Simulation summary

| formula | space group | method | result | expt. |
|---|---|---|---|---|
| IrSe2 | Pnma | r²SCAN-L | lattice parameter along the a axis 21.300 angstrom; b-axis lattice constant 3.781 angstrom; unit-cell edge length c 6.019 angstrom | a = 20.94, b = 3.74, c = 5.93 Å (diffraction, on the paper's own axes) |
| NaInO2 | R-3m, rhombohedral | r²SCANh | lattice parameter along the a axis 3.230 angstrom; unit-cell edge length c 16.269 angstrom | a = 3.235, c = 16.35 Å (CsCl2I type) |
| orthorhombic SiSe2 | Ibam | optB86b-vdW | lattice parameter along the a axis 5.969 angstrom; b-axis lattice constant 9.457 angstrom; unit-cell edge length c 5.891 angstrom | a = 6.003 Å (quoted from Pearson's Handbook, on the paper's own axes) |
| scheelite-type PbWO4 | - | optB86b-vdW | lattice parameter along the a axis 5.483 angstrom; unit-cell edge length c 12.060 angstrom | a = 5.45, c = 12.03 Å (H0_4) |
| wurtzite ZnO | - | BLYP | lattice parameter along the a axis 3.312 angstrom; unit-cell edge length c 5.358 angstrom | a = 3.25 Å (wurtzite, bulk) |
| cubic Sc2O3 | Ia-3 | r²SCAN+D4 | lattice parameter along the a axis 9.810 angstrom | a = 9.845 Å (cubic) |
| perovskite SrGeO3 | - | vdW-DF-cx | lattice parameter along the a axis 3.809 angstrom | - |
| galena (PbS) | - | revPBE | lattice parameter along the a axis 6.062 angstrom | a = 5.934 Å (powder diffraction file) |
| La3CuGeSe7 | P63, hexagonal | revPBE | lattice parameter along the a axis 10.891 angstrom; unit-cell edge length c 6.279 angstrom | a = 10.725 Å (hexagonal) |
| BiSbTeSe2 | R3m, rhombohedral | r²SCAN+D4 | lattice parameter along the a axis 4.177 angstrom; unit-cell edge length c 30.013 angstrom | a = 4.16, c = 29.41 Å (powder XRD of crushed crystals) |
| rock salt RbBr | - | rVV10 | lattice parameter along the a axis 6.861 angstrom | a = 6.877 Å (diffraction) |
| Tl3AsSe3 | R3m, rhombohedral | SCAN | lattice parameter along the a axis 10.018 angstrom; unit-cell edge length c 7.198 angstrom | a = 9.8, c = 7.08 Å |
| rhombohedral BiI3 | R-3, rhombohedral | optB86b-vdW | lattice parameter along the a axis 7.546 angstrom; unit-cell edge length c 20.769 angstrom | a = 7.5 Å |
| LaAgSb2 | P4/nmm | revPBE | lattice parameter along the a axis 4.459 angstrom; unit-cell edge length c 11.073 angstrom | a = 4.391, c = 10.848 Å (tetragonal ZrCuSi2-type, powder XRD) |
| tetragonal BiOCl | P4/nmm | PBE0 | lattice parameter along the a axis 3.870 angstrom; unit-cell edge length c 7.909 angstrom | a = 3.886 Å (powder) |
| ErPO4 | I41/amd, tetragonal | HSEsol | lattice parameter along the a axis 6.791 angstrom; unit-cell edge length c 5.925 angstrom | a = 6.851, c = 5.997 Å (diffraction) |